Simulation summary

compound  space group  system  lab value  functional  remark  electron affinity [eV]
Si₅C₃  -  two-dimensional (2D) nanosheet  -  r2SCAN  -  3.3
ReVS₄  -  two-dimensional (2D) nanosheet  -  PBEsol  -  4.4
HfZr2TiS8  -  sheet  -  HSE06  -  5.2
monoclinic Lu₄S₅O(100)  No. 5  thickness t = 19.6 Å  -  HSE06+D3(BJ)  -  2.6
moganite (SiO₂)  No. 15  (001) surface plane, thickness t = 13.7 Å  SiO2 (phase not stated): electron affinity = 0.9 eV  PBEsol  -  4.8
orthorhombic MgGeN₂(100)  -  thickness t = 11.0 Å  -  PW91  -  3.2
tetragonal TiBrCl(100)  No. 129  thickness t = 9.2 Å  -  PBEsol  -  3.5
rhombohedral GeSb₂SeTe₃  No. 160  two-dimensional (2D) nanosheet, layer count 1  -  LDA  doubtful  5.0
CsCl-type AuCs(110)  -  thickness t = 9.3 Å  AuCs (Pm-3m): electron affinity = 1.4 eV  PBEsol  -  2.6
tetragonal PbSbO₂Br(100)  No. 107  thickness t = 5.9 Å  -  HSE06  -  4.0
alpha-PbO  -  two-dimensional (2D) nanosheet, layer count 3  -  PBE0@PBE  -  2.1
monoclinic ZnMgO₂(010)  No. 12  thickness t = 7.5 Å  -  PBE  -  4.0
NbN  I41md  (110) surface, 5.1 Å film  -  PBEsol  -  3.0
rhombohedral SrCaF₄(112̄0)  No. 166  thickness t = 5.9 Å  -  RPBE+D3  -  1.1
zincospiroffite (Zn₂Te₃O₈)  -  (001) surface plane, thickness t = 5.8 Å  -  PBE  -  2.5
monoclinic HfY₂GeO₇(010)  No. 8  thickness t = 13.9 Å  -  PBE  -  1.9
monoclinic HfO2  P21/c  (001) surface, 10.4 Å film  HfO2 (phase not stated): electron affinity = 2.7 eV  PBEsol  doubtful: the cells may differ in a second way, such as a distortion that only some of them made, so their differences needn't come from the stated change  3.3
orthorhombic Nb₂O₅(010)  No. 59  thickness t = 6.4 Å  Nb2O5 (phase not stated): electron affinity = 4.25 eV (from conduction band minimum versus vacuum)  PBE  -  4.1
zinc-blende ZnS  F-43m  (110) surface, 5.7 Å film  electron affinity = 3.8 eV ((110) face, photoemission ionisation energy minus band gap)  PBEsol  -  3.7
wurtzite AlN(112̄0)  No. 186  thickness t = 9.4 Å  AlN (P63mc): electron affinity = 1.9 eV  r2SCAN  -  2.5
orthorhombic ZnCd₄Te₅(100)  No. 44  thickness t = 9.2 Å  -  r2SCAN  -  3.7
orthorhombic CuAgAs₂Te₂(100)  No. 31  thickness t = 6.5 Å  -  PBE  -  4.0
trigonal AlIn₃N₄(112̄0)  No. 156  thickness t = 3.4 Å  -  PBE  -  4.2
orthorhombic GaIn₂P₂As(100)  No. 44  thickness t = 4.2 Å  -  LDA  -  3.7